Computed values

Li4CuNBrCl (Imm2), +0.5% biaxial strain in the (010) plane; rMS-RPBEl; computed band gap 1.51 eV
GaSi5 (P-6m2); r2SCAN; density of states within about 0.2 eV of the Fermi energy 0.400 states/eV per atom; ħω_p (directional average) 13.19 eV; basal-plane Drude plasma energy ħω_p 14.30 eV; Drude plasma energy ħω_p along the c axis 10.62 eV; directionally averaged resistivity–mean free path product 4.841 10⁻¹⁶ Ω m²; resistivity–mean free path product in the basal plane 4.226 10⁻¹⁶ Ω m²
MgTe (F-43m), under biaxial strain of +1.6% in the (001) plane; PBEsol; strain energy 1.670 meV/atom; direction-averaged in-plane stress σ_ip (positive for tension) 0.499 GPa
AsAuSi (R3m), -3% strain applied along the [11-20] axis; r2SCAN+SOC; strain energy 6.978 meV/atom; uniaxial stress (tension positive) -3.390 GPa
InGaSSe2 (R3m); r2SCAN+D3(BJ); formation enthalpy -0.76 eV atom⁻¹
CdMn2O6Zr (R3); HSE06; formation enthalpy -2.16 eV atom⁻¹
scheelite-type CaMoO4 (I4_1/a), under biaxial strain of +2% in the (001) plane; SCAN; computed minimum vertical band gap 3.760 eV; vs experiment: unstrained CaMoO4 (I41/a): band gap = 4.76 eV (single crystal, optical absorption edge)
Y3InS6 (R3); r2SCAN+rVV10+SOC; electron effective mass m* 0.86 m₀